Computed values

According to HSE06, tetragonal AgLiO [I4/mmm, #139] has a volume of 13 Å³ per atom.
At the r²SCAN+rVV10 level, a (31-1) slab of monoclinic Ga4SrO7 [C2/c, #15] shows a surface energy of 1.2 J/m².
According to r²SCAN, without spin-orbit coupling, averaged at 300 K, over all directions, α-germanium telluride [R3m, #160] has a mean hole mass of 0.16 mₑ. As measured, it has a hole mass of 0.3 m_e (2e+20 carriers per cm³, density-of-states).
According to r²SCAN+rVV10, molybdenum (Mo) has a density of 10.26 g/cm³, a cohesive energy of 6.00 eV/atom and a states at Fermi level of 0.55 per eV per atom. As measured, it has a density of 10.2 g/cm³ (cubic) and a cohesive energy of 157.3 kcal/mol, or 6.821 eV per atom (bcc, enthalpy of atomization).
At the HSE06 level, monoclinic Ni8Zn7CuO16 [C2/m, #12] shows a calculated band gap of 2.9 eV.
At the HSE06 level, tetragonal BeAg2SiTe4 [I-4, #82] shows an energy of formation of -0.3 eV per atom.
At the r2SCAN level, orthorhombic Ti3CN2 [Immm, #71] shows a density of 5.25 g/cm³, an energy above competing phases of -1 meV/atom, a cohesive energy of 6.86 eV/atom and a states at Fermi level of 0.36 per eV per atom.
According to HSE06, monoclinic neodymium orthoantimonate (NdSbO4) [C2/c, #15] has an energy of formation of -2.3 eV per atom.
According to r²SCAN+rVV10, monoclinic CrGe8As7Te20 [Cm, #8] has a shear modulus of 22 GPa and a Young's modulus of 55 GPa.
At the r2SCAN level, calcite-type lutetium borate shows a volume of 11 Å³ per atom. As measured, LuBO3 (R-3c) has a volume of 11.31 Å³/atom (diffraction).
At the DD-r²SCANH with spin-orbit coupling level, tetragonal Sr2PoO [P4/nmm, #129] shows an excess of the least direct gap over the band gap by DD-r2SCANH of 0.02 eV.
According to an optimally tuned hybrid (PBE-based, with a spin-orbit correction), chalcopyrite SnBeAs2 has a calculated excess of the least direct gap over the band gap, by the optimally tuned hybrid of 0.19 eV.
According to r2SCAN, a (011) slab of orthorhombic AuSrBaGe3 [Fmmm, #69] has a surface energy of 0.8 J/m².
According to r²SCAN+rVV10, CuMnGaS3 [C2221] has a largest atomic moment of 4.06 μB, a magnetisation of 0.00 T and a lead of parallel spins over the best other order of -130 meV per magnetic atom.
At the r2SCAN level, a (101) slab of tetragonal Au4Pd4Sc [I4/mmm, #139] shows a surface energy of 1.5 J/m².
At the r2SCAN level, monoclinic Rb6Si2O7 [P21/c, #14] shows a net moment of 0.0 μB per atom.